HfTiCN (R3m), +2.25% [1$\bar{1}$00]/[0001] shear strain by WC -> calculated band gap 0.0 eV
InCu$_{2}$ScO$_{4}$ (P$\bar{3}$m1) by GW (G0W0 from PBE) -> calculated band gap 1.6 eV
TaP (P$\bar{6}$m2) by r2SCAN+SOC -> calculated band gap 0.0 eV [lab value: TaP (I41md): band gap 0 eV (metallic, no gap)]
RbAsF$_{6}$ (R$\bar{3}$) by HSE06@PBE -> calculated band gap 7.6 eV
Mg$_{2}$CaSb$_{2}$ (P$\bar{3}$m1) by PBE -> calculated band gap 0.8 eV
Hf$_{2}$ZrBa$_{3}$O$_{9}$ (P4/mmm), +3% uniaxial deformation along [001] by revPBE -> calculated band gap 3.3 eV
LaYAl2O6 (R32), +1.6% biaxial strain in the (0001) plane by PBEsol -> calculated band gap 4.5 eV
MoWS$_{2}$Se$_{2}$ (P3m1), -1% uniaxial deformation along [11$\bar{2}$0] by PBE+D3(BJ) -> calculated band gap 0.3 eV [lab value: MoWS2Se2 (alloy, P63/mmc): optical gap 1.74 eV (nanostructure, UV-Vis absorbance)]
InS, free-standing 2D crystal, in-plane uniaxial ε = +1.5%, ⊥ shortest lattice translation by LDA -> calculated band gap 1.7 eV
SbNbTe$_{4}$ (Cmmm) by PBEsol -> calculated band gap 0.0 eV
ordered Sn$_{0.5}$Si$_{0.5}$O$_{2}$ (P2), -1.2% isotropic strain within the (100) plane by vdW-DF-cx -> calculated band gap 2.1 eV
BNO$_{4}$ (P2$_{1}$), under 15 GPa pressure by HSE06@PBE -> calculated band gap 8.5 eV
AlGa$_{2}$P$_{3}$ (P3m1), biaxially strained by +2% in the (0001) plane, cell otherwise fixed by GW (G0W0 from LDA) -> calculated band gap 2.1 eV
Ag$_{5}$PS$_{4}$Cl$_{2}$ (Amm2), -0.8% isotropic strain within the (010) plane by HSE06@PBE -> calculated band gap 2.5 eV [lab value: unstrained Ag5PS4Cl2 (Amm2): band gap 2.71 eV (powder, UV-vis-NIR diffuse reflectance)]
cubic BaTiO3 (Pm-3m), +3% biaxial strain in the (001) plane by HSE06 -> calculated band gap 2.9 eV [lab value: unstrained BaTiO3 (Pm-3m): band gap 3.41 eV (thermal gap from high-temperature equilibrium conductivity (above 600 C), conductivity minimum vs PO2)]
Sc2InN3 (I4/mmm) by r2SCAN -> calculated band gap 0.9 eV
ordered Ga$_{0.25}$Al$_{0.75}$N (Cc) by PBE0@PBE -> calculated band gap 5.2 eV [lab value: Ga0.25Al0.75N (alloy, wurtzite, P63mc): band gap 5.25 eV (film, 300 K, deep-UV photoluminescence)]
CuCrOS (Pm), +3.6% shear strain between [010] and [100] by PBEsol (remark: doubtful: the cell may not be fully relaxed) -> calculated band gap 0.5 eV
CoMgF$_{4}$ (Cmmm) by HSE06 -> calculated band gap 5.0 eV
MoW$_{2}$TaS$_{8}$ (P$\bar{6}$m2) by r2SCAN+rVV10 -> calculated band gap 0.0 eV
SnMgO$_{2}$ (P4mm) by HSE06@PBE -> calculated band gap 2.3 eV
h-MgO (P6$_{3}$/mmc), +0.75% uniaxial deformation along [0001] by HSE06@PBE -> calculated band gap 4.8 eV [lab value: unstrained MgO (rock-salt, Fm-3m): band gap 7.8 eV (approximate)]
Co3Pt2Cu3 (P4mm), -1% biaxial strain in the (001) plane by PBEsol -> calculated band gap 0.0 eV
Ni$_{2}$Ge (Pnma) by SCAN -> calculated band gap 0.0 eV
NaLaSn2O6 (P4/mmm) by r2SCAN0 -> calculated band gap 4.4 eV
NaFe4BiO8 (R3m) by PBE (remark: not the ground state; doubtful: the gap is so narrow that the bands may be crossed or inverted) -> calculated band gap 0.1 eV
Mg2HfTiO6 (Fm-3m) by r2SCANh -> calculated band gap 2.7 eV
Zr2WSiO8 (R3m), +2.25% uniaxial strain along [0001] by WC -> calculated band gap 0.0 eV
TaK$_{2}$Cl$_{6}$ (Fm$\bar{3}$m), under 2 GPa pressure by PBEsol -> calculated band gap 0.0 eV
InSc$_{2}$ (P6$_{3}$/mmc) by WC -> calculated band gap 0.0 eV
4H-SiC (P6$_{3}$mc), P63mc before relaxation by r2SCAN -> calculated band gap 2.6 eV [lab value: band gap 3.2 eV (4H, scanning tunnelling spectroscopy)]
Zn$_{3}$SeTe$_{2}$ (P3m1) by GW (G0W0 from LDA) -> calculated band gap 1.4 eV